DFT results

At the r²SCAN level, a nanosheet of ordered TiSe1.5S0.5 shows an E_vac − E_CBM of 5.7 eV.

At the PBE level, marcasite-type ruthenium diarsenide(010) in Pnnm, #58 (12.3 Å film) shows an ionisation energy of 5.0 eV.

At the PBEsol level, Al2Ni(001) in Immm, #71 (12.0 Å film) shows a surface formation energy of 1.7 J/m².

According to HSEsol, a zinc substitutional on boron in w-boron nitride in P6_3mc, #186 (1 in 24) has a calculated maximum gap around the Fermi energy of 6.136 eV and a calculated ε(lowest unoccupied) − ε(highest occupied) of 0.000 eV. As measured, undoped BN (hexagonal, P63/mmc) has a band gap of 6.4 eV (approximate).

At the PBE+D3(BJ) level, a nanosheet of SnTiSe4 in C2/m, #12 (1 layer) shows a density of states within about 0.2 eV of the Fermi energy of 0.209 states/eV per atom.

At the HSE06 level, a neutral Ti vacancy in TiSnS3Se in P3m1 (24-atom cell) (remark: doubtful: the step to a band edge, which was taken from another method's bands, may not hold here) shows a calculated ε(lowest unoccupied) − ε(highest occupied) of 0.000 eV.

According to optB88-vdW, platinum digermanide in Pnnm, #58 has a mean atomic volume of 19 Å³ per atom. Measurements on it find a volume of 17.39 Å³/atom (diffraction).

According to PBE, Al substituting for Mg (4-fold site) in inverse spinel Mg2TiO4 in Imma (1 in 8) has a calculated maximum gap around the Fermi energy of 2.682 eV and a calculated ε(lowest unoccupied) − ε(highest occupied) of 0.000 eV.

According to AM05, a lead substitutional on antimony (5-fold site) in thorium diantimonide in Cmme, #67 (under +1.5% of biaxial strain in the (110) plane, 1 in 16) has a density of states within about 0.4 eV of the Fermi energy of 0.510 states/eV per atom.

At the PBEsol level, ScMgSe2I in I-4m2, #119 shows a C13 of 40.76 GPa, a C33 of 90.20 GPa, a C44 of 10.36 GPa, a Voigt-Reuss-Hill Poisson ratio ν_VRH of 0.370, a polycrystalline longitudinal sound velocity of 3.857 km s⁻¹ and a polycrystalline shear wave velocity of 1.751 km s⁻¹.

At the PBEsol level, Al12Nb in Im-3, #204 shows a bulk modulus B of 87 GPa.

According to r2SCAN+D3(BJ), a neutral carbon vacancy in Zr2CSn MAX phase (32-atom cell) has a density of states within about 0.4 eV of the Fermi energy of 0.429 states/eV per atom.

At the PBEsol level, a neutral manganese vacancy in ZnMnTe2 in P-4m2, #115 (32-atom cell) shows a mean outward displacement of first-shell atoms from the defect site of -0.168 angstrom and a largest atomic shift in the host crystal of 0.176 angstrom.

At the PBEsol level, a nanosheet of PtTiS3Te shows a ΔHf of -0.7 eV atom⁻¹.

At the PBE level, HfAl2CdO6 in P-3m1, #164 shows a ΔHf of -2.6 eV atom⁻¹.

According to vdW-DF-cx, a neutral magnesium vacancy in ordered Mg0.5Zn0.5O in R-3m, #166 (28-atom cell) (remark: doubtful: the moment doesn't fit the electron count, so bands are partly filled on this k-mesh) has a calculated maximum gap around the Fermi energy of 3.145 eV and a calculated ε(lowest unoccupied) − ε(highest occupied) of 0.000 eV. Experiment gives Mg0.5Zn0.5O (alloy) a band gap of 4.5 eV (film).